Simulation summary

Calculations on IrNiGeSi [Pmc2₁] (+3.6% uniaxial strain parallel to [001]) with DFT-LDA (remark: doubtful) yield a strain-induced change in total energy of 9.685 meV per atom.
With HSE, we obtain for Rb₄GaTaF₁₂ [P3̄m1] a calculated direct gap Eg,dir of 6.191 eV.
Calculations on B20 MnSi (+3% biaxial strain in (111), no Poisson relaxation) with DFT-LDA yield a net magnetization of 0.79 Bohr magnetons per atom. In experiments on unstrained MnSi (B20, P213), the saturation moment per atom is 0.2 μB (spontaneous moment per Mn; helimagnetic in zero field).
With PET-MAD-S 1.6 (machine-learned potential), we obtain for rock-salt LaO [Fm-3m] an average volume per atom of 17.1 Å³/atom.
Calculations on CuInCl₄ [P2/m] with PBE+D3(BJ) (remark: doubtful) yield a hole eff. mass (directional harmonic avg.) of 4.101 m_0.
Calculations on CsScCl₄ [R3̄m] with GGA-PBEsol yield a calculated direct gap Eg,dir of 2.962 eV.
Calculations on ZnSiN₂ [P3m1] (at p = 3 GPa) with PBE+D3(BJ) yield an average volume per atom of 10.4 Å³/atom.
With GGA-PBE, we obtain for bcc Ba a bulk modulus B0 of 9 GPa. When it is measured, the bulk modulus is 9.81 GPa.
With GGA-PBE, we obtain for ordered In₀.₅Ga₁.₅O₃ [Cm] (biaxially strained by +1.5% in the (001) plane) an average volume per atom of 12.2 Å³/atom.
With DFT-LDA, we obtain for TiCrC₂ [P4/mmm] (remark: doubtful) an E_form of -0.35 eV atom⁻¹.
With vdW-DF-C09, we obtain for InGaSbCl [P3m1] (at p = 1 GPa) a DOS within ~0.2 eV of EF of 0.328 states/eV per atom.
With PBE+D3(BJ), we obtain for Au₂Ga₂SSe₃ [P3m1] a calculated density of 7.153 g/cm³, an average nearest-neighbour interatomic distance of 2.546 angstrom, a unit-cell edge length a of 4.424 angstrom and a lattice parameter c of 10.99 angstrom.
Calculations on CuCd₅O₆ [P31m] with PBE+U yield a calculated bandgap energy of 0.00 eV.
With PBE0, we obtain for LaTeCl [P4/nmm] (-3.6% uniaxial strain along [110]) a calculated bandgap energy of 1.69 eV.
With GLLB-SC, we obtain for an isolated sheet of ordered MoS₁.₅Te₀.₅ (in-plane εxx = εyy = -1.5%) a hole eff. mass (directional harmonic avg.) of 4.545 m_0.
With GGA-PBE, we obtain for TaPV₂O₁₀ [Pm] an average volume per atom of 13.5 Å³/atom.
With GGA-PBEsol, we obtain for 2H-CuAlO₂ [P6₃/mmc] a bulk modulus B0 of 182 GPa. Measurements on CuAlO2 (R-3m) find a bulk modulus of 200 GPa (high-pressure X-ray diffraction).
Calculations on ordered GaSe₀.₅S₀.₅ [P3m1] (at p = 4.5 GPa) with DFT-LDA yield a hole eff. mass (directional harmonic avg.) of 0.248 m_0.
With GGA-PBE, we obtain for V₆Co₆B [Fd3̄m] a net magnetization of 0.00 Bohr magnetons per atom.
With PET-MAD-S 1.6 (machine-learned potential), we obtain for InGa₂N₃ [Imm2] (at p = 1 GPa) a Hill-averaged shear modulus GH of 87.26 GPa, an E_Hill of 224.4 GPa, a Poisson's ratio (Voigt–Reuss–Hill average) of 0.286, a longitudinal wave speed cL in a polycrystal of 6.678 km s⁻¹, a polycrystalline transverse sound velocity of 3.658 km s⁻¹ and a θD from elastic constants of 522.2 K.
With r²SCAN, we obtain for V₂RhCoGe₂ [Pmn2₁] a DOS within ~0.4 eV of EF of 0.796 states/eV per atom.
With DFT-LDA, we obtain for ordered MoS₁.₅Se₀.₅ [P3m1] (remark: doubtful: it includes the strain energy of another functional's geometry) an E_form of -0.99 eV atom⁻¹.
Calculations on cubic fluorite SnO₂ with GGA-PBEsol yield an average volume per atom of 11.3 Å³/atom. Measurements on SnO2 (P42/mnm) find a volume of 11.92 Å³/atom (diffraction).
With SevenNet-0 (machine-learned potential), we obtain for 19H-SiC (+1% biaxial strain in (101̄0), no Poisson relaxation) a strain-induced change in total energy of 3.194 meV per atom and a ⟨σ∥⟩ (tension positive) of 4.774 GPa.
With DFT-LDA, we obtain for Tl₂Cu₂Cl₃Br₃ [Cm] (remark: without LO-TO splitting) a highest-frequency Γ mode without LO–TO splitting of 267 1/cm.
Calculations on defect chalcopyrite ZnGa₂Se₄ ([110]–[001] shear strain: +1.5%) with PET-OMat-S (machine-learned potential) yield a strain-induced change in total energy of 0.555 meV per atom and a τ of 0.484 GPa.
Calculations on ordered Sn₀.₅Si₀.₅O₂ [R3̄m] with r²SCAN yield a calculated direct gap Eg,dir of 2.294 eV.
With MACE-MPA-0 (machine-learned potential), we obtain for In₂PbHfO₄ [P3̄m1] a stiffness matrix element C44 of 2.49 GPa.
With PET-OMat-S (machine-learned potential), we obtain for GaY₂H₉ [P3̄m1] an average volume per atom of 15.8 Å³/atom.
With mBJ, we obtain for Cu₂GaAlS₄ [I4̄] (biaxially strained by +1.5% in the (001) plane) a calculated direct gap Eg,dir of 1.654 eV.
With PET-OMAD-S (machine-learned potential), we obtain for Hf₂ZrCN₂ [Imm2] a Hill-averaged shear modulus GH of 157.6 GPa, an E_Hill of 388.3 GPa, a Poisson's ratio (Voigt–Reuss–Hill average) of 0.232, a longitudinal wave speed cL in a polycrystal of 6.282 km s⁻¹, a polycrystalline transverse sound velocity of 3.710 km s⁻¹ and a θD from elastic constants of 537.5 K.
Calculations on MgCdZn₂O₄ [P3m1] (-1% uniaxial strain parallel to [112̄0]) with PET-OMAD-S (machine-learned potential) yield an average volume per atom of 12.8 Å³/atom.